Calculated properties

rev-vdW-DF2 predicts that trigonal SnSeS [P3m1] (m/n superlattice, m = 2, n = 2) has an average volume per atom of 24.7 A^3/atom. DFT (r2SCAN) gives tetragonal NiPdB [P4/nbm] (m/n superlattice, m = 2, n = 2) an average volume per atom of 10.2 A^3/atom. PET-OMat-S (machine-learned potential) predicts that orthorhombic Ba2Ag4Zn2SiGe [Pmm2] (m/n superlattice, m = 1, n = 1) (remark: doubtful: it relaxed to a cell whose proportions differ from the given one's by over 8%) has an average volume per atom of 23.7 A^3/atom. MACE-MPA-0 (machine-learned potential) gives rhombohedral NaLiCa2Cl6 [R3] (m/n superlattice, m = 1, n = 1) an average volume per atom of 25.6 A^3/atom. MACE-MPA-0 (machine-learned potential) gives orthorhombic Hf2Ti2PdCu [Cmm2] (m/n superlattice, m = 2, n = 2) an average volume per atom of 17.5 A^3/atom. DFT-PBEsol predicts that monoclinic Zr8TeSe2S [Cm] (m/n superlattice, m = 1, n = 1) has an average volume per atom of 21.4 A^3/atom. DFT-PBEsol gives tetragonal cadmium tin nitride (CdSnN2) [I-42d] an average volume per atom of 15.5 A^3/atom. GFN1-xTB (tight binding) gives 3R-NbS2 [R3m] (remark: doubtful: it relaxed to a cell whose proportions differ from the given one's by over 8%) an average volume per atom of 15.9 A^3/atom. DFT (r2SCAN) gives orthorhombic zirconium germanate (ZrGeO4) [Cmmm] an average volume per atom of 11.1 A^3/atom. In the lab, ZrGeO4 (I41/a) shows a volume of 10.41 Å³/atom (diffraction). DFT (r2SCAN) predicts that orthorhombic MoPtSi [Pnma] has an average volume per atom of 14.4 A^3/atom. DFT (LDA) predicts that trigonal SrCaAg2AsP [P-3m1] (m/n superlattice, m = 2, n = 2) has an average volume per atom of 21.5 A^3/atom. PET-OMat-S (machine-learned potential) gives triclinic Sn3Pb3SeSTe4 [P1] (m/n superlattice, m = 2, n = 2) an average volume per atom of 32.4 A^3/atom. DFT (r2SCAN) predicts that CdTe [P63/mmc] has an average volume per atom of 28.5 A^3/atom. Measurements on CdTe (F-43m) find a volume of 34.01 Å³/atom (diffraction). HSE12s gives Mg2RuCu [P4/mmm] an average volume per atom of 14.9 A^3/atom. DFT-PBEsol gives triclinic BeAlGaTe4 [P1] (m/n superlattice, m = 2, n = 2) an average volume per atom of 28.0 A^3/atom. DFT-PBEsol gives tetragonal barium peroxide an average volume per atom of 16.2 A^3/atom. In the lab, BaO2 (I4/mmm) shows a volume of 16.33 Å³/atom (diffraction).